Calculated properties

ordered Rb₀.₇₅K₀.₂₅I (Pm3̄m)
functional: PBE
bulk modulus: 10 GPa

L10 TiGa (P4/mmm)
functional: PBEsol
bulk modulus: 129 GPa

CuIr3 (Pm-3m)
functional: PBEsol
bulk modulus: 321 GPa

ε-TiH₂, pressure: 12 GPa
functional: PBEsol
bulk modulus: 196 GPa
expt.: TiH2 (I4/mmm): bulk modulus = 142 GPa (powder, synchrotron X-ray diffraction to 90 GPa)

Cu1 In2 (P3̄m1)
functional: PBEsol
bulk modulus: 63 GPa